BiSbSTe2 (space group Cm, #8) (+2% uniaxial strain along [010]) was studied in rVV10, where its E(ε) − E(0) equals 2.043 meV atom⁻¹ and its stress along the uniaxial loading direction (positive for tension) equals 1.017 GPa.

Sn2CGe (space group P6_3mc, #186) (-1.2% biaxial strain in the (10-10) plane) was studied in r2SCAN+SOC, where its volume per atom equals 22 A^3/atom.

Within DFT-HSE06, ScAgSe2 (space group R3m) (+3% uniaxial strain along [0001]) is found to have a computed direct band gap of 2.096 eV.

Within CHGNet 0.3.0 (machine-learned potential), Ba6InGaO10 (space group I-42m, #121) (+3% biaxial strain in the (001) plane, other dimensions held) (remark: without LO-TO splitting) is found to have a highest Γ-point phonon frequency of 528 cm⁻¹.

Within DFT-r2SCAN, MgAg2SnS4 (space group I-4, #82) (remark: without LO-TO splitting) is found to have a highest Γ-point phonon frequency of 350 cm⁻¹.

AgCuSn (space group Cc, #9) was studied in DFT-PBEsol (remark: without LO-TO splitting), where its highest Γ-point phonon frequency equals 166 cm⁻¹.

AgNi2VS4 (space group P-42m, #111) (+2.4% uniaxial strain along [110], other dimensions held) was studied in OFR2, where its near-Fermi-level density of states (DOS, window half-width ≈ 0.2 eV) equals 0.616 states/eV per atom, its spin polarization near the Fermi level equals -79.47 % and its largest local magnetic moment (spin contribution) equals 0.653 μB.

Within DFT-PBEsol, lithium niobite (space group P6_3/mmc, #194) (-3% uniaxial strain along [11-20]) is found to have a volume per atom of 9 A^3/atom. In experiments on unstrained LiNbO2 (P63/mmc), the volume is 9.66 Å³/atom (diffraction).

Ba2HfPdO6 (space group Fm-3m) was studied in DFT-PBEsol, where its volume per atom equals 13 A^3/atom.

YRh2NiB (space group P4/mmm) (-1% uniaxial strain along [100]) was studied in DFT-HSE06, where its near-Fermi-level density of states (DOS, window half-width ≈ 0.2 eV) equals 0.053 states/eV per atom, its E(ε) − E(0) equals 1.238 meV atom⁻¹ and its stress along the uniaxial loading direction (positive for tension) equals -2.956 GPa.

c-zirconia was studied in PBEsol+U, where its average high-frequency dielectric constant equals 5.865, its direction-averaged n(0) equals 2.422 and its ne − no equals 0.000. In experiments on ZrO2 (Fm-3m), the electronic permittivity is 4.8 (cubic) and the refractive index is 2.18 (cubic, single crystal, at 589 nm, synthetic gem cubic zirconia). In experiments on ZrO2 (baddeleyite, P21/c), the size of the birefringence is 0.07 (single crystal, at 589 nm).

Sn2PtSe6 (space group P-31m, #162) (+0.75% biaxial strain in the (0001) plane) was studied in r2SCAN+rVV10, where its volume per atom equals 25 A^3/atom.

WAlS4 (space group C2/m, #12) was studied in DFT-PBEsol, where its elastic Debye temperature θD equals 385.6 K.

MgAgCl3 (space group R-3, #148) (+4.5% biaxial strain in the (0001) plane, other dimensions held) was studied in DFT-r2SCAN, where its E(ε) − E(0) equals 20.29 meV atom⁻¹ and its mean in-plane stress (negative in compression) equals 2.607 GPa.

LuTi2Ga4 (space group I4/mmm) (+2.4% uniaxial strain along [001]) was studied in rMS-RPBEl, where its computed band gap equals 0.0 eV.

Within DFT-r2SCAN, CaCu2SiAs (space group I4mm, #107) is found to have a phonon-limited basal-plane resistivity at 300 K of 12.11 micro-ohm cm, a ρc (phonon-limited, 300 K) of 14.36 micro-ohm cm, a λep of 0.227 and a mean free path le of conduction electrons at 300 K of 15.60 nm.

Within DFT-HSE06, CoPtF6 (space group R-3) (+1.6% biaxial strain in the (10-10) plane, other dimensions held) is found to have a softest optical mode frequency at q = 0 (negative if unstable) of 112.6 cm⁻¹.

ordered HgS0.4Se0.6 (space group R3m, #160) was studied in DFT-r2SCAN, where its softest optical mode frequency at q = 0 (negative if unstable) equals 16.20 cm⁻¹.

Within DFT-PBEsol, PtV2Si2 (space group P4/mbm) is found to have a c33 of 238.6 GPa, a c44 of 139.0 GPa, a VRH Poisson's ratio of 0.282, a longitudinal wave velocity of the polycrystalline aggregate of 6.282 km/s, a S-wave velocity of the polycrystalline material of 3.463 km/s and an elastic Debye temperature θD of 485.9 K.

Within DFT-PBEsol, ordered Hg0.25Zn0.75Te (space group P-43m, #215) (remark: doubtful: two programs disagree under PBEsol) is found to have an average high-frequency dielectric constant of 10.63 and a direction-averaged n(0) of 3.261.

W2Cu (space group P-3m1, #164) was studied in r2SCAN+rVV10, where its E_f equals 0.3 eV atom⁻¹.

Within SevenNet-0 (machine-learned potential), Tl2LiYI6 (space group Fm-3m, #225) is found to have a volume per atom of 41 A^3/atom.

Within MACE-MPA-0 (machine-learned potential), Li5PTe (space group P4/mmm, #123) is found to have a c44 of 42.75 GPa, a VRH Poisson's ratio of 0.224, a longitudinal wave velocity of the polycrystalline aggregate of 5.362 km/s, a S-wave velocity of the polycrystalline material of 3.199 km/s and an elastic Debye temperature θD of 407.3 K.

TiPt (space group Cmcm, #63) was studied in optB88-vdW (remark: doubtful: it includes the strain energy of another functional's geometry), where its E_f equals -0.9 eV atom⁻¹.